Ni3HgAl2 (P4/mmm) by PBEsol → DOS within ~0.4 eV of EF 0.479 states/eV per atom
intermetallic HfTiPd6 (P4/mmm, No. 123), periodic 1/1 multilayer by r2SCAN+SOC → DOS within ~0.4 eV of EF 0.668 states/eV per atom
sodium titanium aluminum telluride (Na2TiAlTe4) (P-3m1, No. 164), periodic 1/1 multilayer by WC → DOS within ~0.4 eV of EF 0.388 states/eV per atom, spin polarization near the Fermi level 62.63 %, largest single-site spin moment (m_max) 0.836 μB
SrMgCoGa2 (P4/mmm) by PBEsol → DOS within ~0.4 eV of EF 0.584 states/eV per atom, spin polarization near the Fermi level 1.22 %, Voigt–Reuss–Hill shear modulus 36.94 GPa, Hill-averaged Young's modulus 93.31 GPa, elastic stiffness c11 187.1 GPa, elastic stiffness c12 16.57 GPa
intermetallic Mg4PdPtCu6 (R-3m, No. 166), periodic 2/2 multilayer by PBEsol → DOS within ~0.4 eV of EF 0.325 states/eV per atom
intermetallic Ti6InSn (P21/m, No. 11), periodic 2/2 multilayer by r2SCAN → DOS within ~0.4 eV of EF 1.014 states/eV per atom
Mg2YLuAu4Zn4 (P2/m, No. 10), periodic 1/1 multilayer by LAK → DOS within ~0.4 eV of EF 0.397 states/eV per atom
AgIn (Pnma) by PBEsol → DOS within ~0.4 eV of EF 0.312 states/eV per atom
3R-niobium diselenide by HSE06+D3(BJ) → DOS within ~0.4 eV of EF 0.596 states/eV per atom, Voigt–Reuss–Hill shear modulus 39.53 GPa, Hill-averaged Young's modulus 97.33 GPa, elastic stiffness c11 173.8 GPa, elastic stiffness c12 52.05 GPa, elastic stiffness c13 13.49 GPa
strontium copper germanide (SrCuGe2) (Cmcm, No. 63) by r2SCAN → DOS within ~0.4 eV of EF 0.333 states/eV per atom
intermetallic Mo2FeCoIr4 (Pmmm, No. 47), periodic 1/1 multilayer by HSE06 → DOS within ~0.4 eV of EF 0.581 states/eV per atom
hafnium zirconium titanium germanide (HfZrTi2Ge2) (P4mm, No. 99), periodic 1/1 multilayer by rMS-RPBEl → DOS within ~0.4 eV of EF 0.780 states/eV per atom
intermetallic ZrTaCo (Fmmm, No. 69) by PBEsol → DOS within ~0.4 eV of EF 1.037 states/eV per atom
BaSrNi2Zn2Si4 (C222, No. 21) by PBEsol → DOS within ~0.4 eV of EF 0.498 states/eV per atom
Ni6SiGe (R-3m, No. 166), periodic 2/2 multilayer by r2SCAN → DOS within ~0.4 eV of EF 0.627 states/eV per atom
Mg2RuAg (P4/mmm) by r2SCAN+SOC → DOS within ~0.4 eV of EF 0.492 states/eV per atom
MgCdTeSe (P4/mmm, No. 123), periodic 1/1 multilayer by HSE06 → DOS within ~0.4 eV of EF 0.090 states/eV per atom
PdPtNi2Ge2 (P4mm), 1 + 1 superlattice by LDA → DOS within ~0.4 eV of EF 0.244 states/eV per atom
MgNbFeCo (P4/mmm), 2 + 2 superlattice by PBEsol → DOS within ~0.4 eV of EF 0.648 states/eV per atom
hexagonal dichromium nitride by r2SCAN → DOS within ~0.4 eV of EF 1.023 states/eV per atom
Cr2HfZrTa2C6 (Pmm2, No. 25), periodic 1/1 multilayer by optPBE-vdW → DOS within ~0.4 eV of EF 0.437 states/eV per atom, spin polarization near the Fermi level 38.55 %, largest single-site spin moment (m_max) 1.992 μB
La2CoNiCu2Si4 (P21/m), 2 + 2 superlattice by PBEsol → DOS within ~0.4 eV of EF 0.528 states/eV per atom
intermetallic NbNiPt (Pmmm, No. 47), periodic 1/1 multilayer by PBEsol → DOS within ~0.4 eV of EF 0.694 states/eV per atom
intermetallic NiCu3 (I4/mmm, No. 139) by r2SCAN → DOS within ~0.4 eV of EF 0.452 states/eV per atom
rocksalt niobium carbide by MS2 → DOS within ~0.4 eV of EF 0.351 states/eV per atom
MoPdCoNiGe2 (P4mm), 1 + 1 superlattice by AM05 (remark: doubtful: the average over energy may be far from the value at the Fermi level itself, and can even change the other way) → DOS within ~0.4 eV of EF 0.894 states/eV per atom
ε-triiron nitride by mBEEF → DOS within ~0.4 eV of EF 0.608 states/eV per atom, spin polarization near the Fermi level -50.75 %, largest single-site spin moment (m_max) 2.324 μB [expt.: ordered moment = 2.2 μB (powder, for Fe, 4.2 K, time-of-flight neutron diffraction)]
intermetallic MgRuZn (Amm2, No. 38) by PBEsol → DOS within ~0.4 eV of EF 0.740 states/eV per atom
manganese iron boride (MnFeB) (P4/nbm, No. 125), periodic 2/2 multilayer by r2SCAN → DOS within ~0.4 eV of EF 0.764 states/eV per atom, spin polarization near the Fermi level 15.35 %, largest single-site spin moment (m_max) 2.203 μB
strontium nickel ruthenium germanide (SrNiRuGe2) (I-4m2, No. 119) by PBEsol → DOS within ~0.4 eV of EF 0.449 states/eV per atom
intermetallic LaPdGa2 (Cmcm, No. 63) by r2SCAN → DOS within ~0.4 eV of EF 0.605 states/eV per atom
TiRh4Cd2Al (P4/mmm) by r2SCAN → DOS within ~0.4 eV of EF 0.276 states/eV per atom